Computed values

r2SCAN meta-GGA predicts that the (100) surface of TiRu4Al5 [Cmmm, #65] has a specific surface energy of 1.41 J/m2.
HSE06 hybrid DFT gives Ga8BiAs7 [F-43m] an E_form of -0.37 eV/atom.
r2SCAN meta-GGA predicts that InHf2SbS6 [P-31m] has a D_calc of 4.72 g/cm³ and a cohesion energy of 4.73 eV/atom.
r2SCAN meta-GGA gives Ho2Pt [Pnma, #62] a D_calc of 11.98 g/cm³, an energy above the lowest-energy combination of other phases of -27 meV per atom and a DOS at EF of 0.86 per eV per atom.
r2SCAN meta-GGA predicts that K4Ta2Se9 [P2/c, #13] has a magnetic moment of 0.00 μ_B/atom.
r2SCAN meta-GGA gives RbBaHf6N9 [Imm2] an E_form of -1.67 eV/atom.
r2SCAN meta-GGA predicts that TaNb3N4 [P-6] has a bulk modulus B of 308 GPa.
HSE06 hybrid DFT gives beta-Ba2TiO4 a magnetic moment of 0.00 μ_B/atom.
r2SCAN+rVV10 predicts that MgNiAl6V8O32 [R3] has a bulk modulus B of 52 GPa.
DFT (PBEsol) predicts that NiCu2In4Sn2 [P-3m1, #164] has a bulk modulus B of 77 GPa.
r2SCAN meta-GGA predicts that the (001) surface of Co9Ga8Sb2 [C2/m] has a specific surface energy of 0.14 J/m2.
r2SCAN meta-GGA predicts that Zr2GaBi2Sb [P-4m2, #115] has a mean atomic volume of 23.7 A^3/atom.
r2SCAN meta-GGA predicts that Sc5Si6 [Cmmm, #65] has an E_form of -0.76 eV/atom.
r2SCAN meta-GGA predicts that LiReO4 [P42/nmc, #137] has a mean atomic volume of 14.8 A^3/atom. In the lab, LiReO4 (P-1) shows a volume of 14.47 Å³/atom (diffraction).
HSE06 hybrid DFT predicts that Sn2O3 [R-3] has a calculated minimum direct energy gap of 3.54 eV, a calculated fundamental gap including spin–orbit effects of 3.52 eV, a D_calc of 5.03 g/cm³ and an energy above the lowest-energy combination of other phases of 47 meV per atom.
r2SCAN+rVV10 gives Cd3Sb2I6 [P-3m1, #164] a D_calc of 5.66 g/cm³, an energy above the lowest-energy combination of other phases of 20 meV per atom and a cohesion energy of 2.23 eV/atom.
r2SCAN+rVV10 predicts that PdAuAl [P-62m, #189] has a shear modulus of 44.3 GPa and a Young's modulus E of 122 GPa.
G0W0 from r2SCAN (with r2SCAN's spin-orbit coupling added) predicts that Ca6Bi2S9 [C2/c, #15] has a calculated minimum direct band gap (G0W0+SOC) of 1.70 eV and a calculated G₀W₀+SOC gap difference Eg(direct) − Eg(fundamental) of 0.03 eV.
r2SCAN meta-GGA gives Cu2MgSnTe4 [I-4] a bulk modulus B of 47 GPa.
r2SCAN+rVV10 gives CsLi3Ba4As3 [P3m1, #156] a mean atomic volume of 36.3 A^3/atom.
r2SCAN+rVV10 predicts that GaSb5 [P3m1, #156] has a D_calc of 6.28 g/cm³, an energy above the lowest-energy combination of other phases of 46 meV per atom, a cohesion energy of 2.86 eV/atom and a DOS at EF of 0.29 per eV per atom.
r2SCAN meta-GGA predicts that Cs2GaAlSe4 [C2] has a calculated band gap of 3.08 eV.
r2SCAN+rVV10 predicts that KLi2AgP2O7 [P21, #4] has a D_calc of 3.59 g/cm³, an energy above the lowest-energy combination of other phases of 30 meV per atom and a cohesion energy of 4.89 eV/atom.
r2SCAN+rVV10 gives skutterudite Sn3Ir2Se3 [R-3, #148] a mean atomic volume of 22.7 A^3/atom.